First-principles data

Crystal  Space group  System  Method  Remark  Electron affinity [eV]  experimental value
Mn1 Te5 Zn4  Cm  (11-4)-oriented surface, Mn1 Te5 Zn4 termination above Mn1 Te5 Zn4, from the bulk band edges  r²SCAN+rVV10  -  3.52  -
Li1 Se2 Tb1  R-3m  (10-14)-oriented surface, Li1 Se2 Tb1 termination above Li1 Se2 Tb1, from the bulk band edges  r2SCAN  4f levels left out  3.32  -
phenacite-type Zn2GeO4  -  (10-11)-oriented surface, O (out of ZnO) termination above Zn, Zn, O, Ge, 2 O and O, from the bulk band edges  r2SCAN  -  5.11  -
Ag1 Cu3 In4 Te8  P1  (102)-oriented surface, 2 Te termination above AgCuIn2, from the bulk band edges  r²SCAN+rVV10  -  4.40  -
Cu1 In1 S1 Se1  Cc  (110)-oriented surface, Se termination above In, from the bulk band edges  HSE06  -  4.63  -
Cr1 S3 Th1  Pnma  (010)-oriented surface, half a plane of Cr termination above S, from the bulk band edges  r2SCAN  -  4.64  -
Au2 F8 Sn1  P-1  (1-11)-oriented surface, F termination above F and AuF, from the bulk band edges  r²SCAN+rVV10  -  7.11  -
MgB9N  R-3m  (10-11) surface, ending in 3 B over B, from the bulk band edges  r2SCAN  -  3.30  -
Ca5 Nb4 O15  P-3m1  (0001)-oriented surface, Ca termination above 3 O, from the bulk band edges  HSE06  -  2.98  -
Ag3 P1 S4  Pmn21  (100)-oriented surface, AgS termination above AgPS2, from the bulk band edges  r2SCAN  -  4.08  -
Ca2ZnN2  I4/mmm  (110) surface, ending in Ca2ZnN2 over Ca2ZnN2, from the bulk band edges  HSE06  -  2.32  -
SrZnNiF6  P-31c  (10-10) surface, ending in 4 F over ZnNi, from the bulk band edges  HSE06  -  1.90  -
As3 Ca5 F1 O12  P-1  (101)-oriented surface, half a plane of O termination above Ca, half a plane of O and O, from the bulk band edges  HSE06  -  1.38  -
Cd4 Se3 Te1  P-43m  (110)-oriented surface, Cd2Se2 termination above Cd2TeSe, from the bulk band edges  r²SCAN+rVV10  -  4.88  -
O4 Sc2 Sr1  Cmcm  (130)-oriented surface, SrO termination above 2 O, from the bulk band edges  HSE06  -  1.00  -
B2 S2 Se1  I41md  (110)-oriented surface, BS termination above Se, from the bulk band edges  HSE06  -  3.02  -
Ba1 F1 Se1  C2/m  (110)-oriented surface, Ba termination above F, from the bulk band edges  r²SCAN+rVV10  -  1.87  -
1T-ZrSe2  P-3m1  (0001)-oriented surface, Se termination above Zr, from the bulk band edges  HSE06  -  5.12  ZrSe2 (P-3m1): electron affinity = 5.02 eV ((001) face, photoemission threshold minus known band gap)
orthorhombic BaNb2O6  C2221  (001)-oriented surface, half a plane of O termination above O, from the bulk band edges  HSE06  -  3.81  -
As1 F1 Mg1 Sr1  P4/nmm  (102)-oriented surface, MgF termination above As, from the bulk band edges  HSE06  -  2.15  -
Cs3 Mo2 Na1 O8  P-3m1  (0001)-oriented surface, half a plane of Na termination above Cs, from the bulk band edges  HSE06  -  -0.06  -
Y4Hf3O12  P-1  (001) surface, ending in 2 O over Hf, from the bulk band edges  r2SCAN  -  2.02  -
Ba2 Sb3  P21/c  (10-1)-oriented surface, Sb termination above 4 Sb, from the bulk band edges  r²SCAN+rVV10  -  3.22  -
Mg1 P4  P21/c  (001)-oriented surface, Mg termination above P, from the bulk band edges  r2SCAN  -  3.32  -
La2MgTiO6  P21/c  (010) surface, ending in 2 O over La, from the bulk band edges  r2SCAN  -  2.78  -
O8 Sn1 Zr3  P-43m  (100)-oriented surface, 2 O termination above 2 Zr, from the bulk band edges  HSE06  -  3.00  -
Al1 O6 Y3  Cmc21  (110)-oriented surface, O termination above Y, O and Al, from the bulk band edges  HSE06  -  0.06  -
C6H6Cl2FeN2S2  C2/c  (001)-oriented surface, S termination above H, from the bulk band edges  r²SCAN+rVV10  -  2.66  -
Ag2 Si1 Te3  P21/c  (100)-oriented surface, AgTe termination above Ag, from the bulk band edges  r²SCAN+rVV10  -  4.33  -
Ba1 S1 Se1 Sr1  R3m  (10-11)-oriented surface, half a plane of Ba termination above S, from the bulk band edges  r²SCAN+rVV10  -  1.29  -
In1 La3 Te6  Cmc21  (111)-oriented surface, Te termination above In, from the bulk band edges  HSE06  -  3.72  -
Mg1 O6 Pt1 Sr3  R-3c  (01-12)-oriented surface, O termination above SrMg, from the bulk band edges  HSE06  -  0.66  -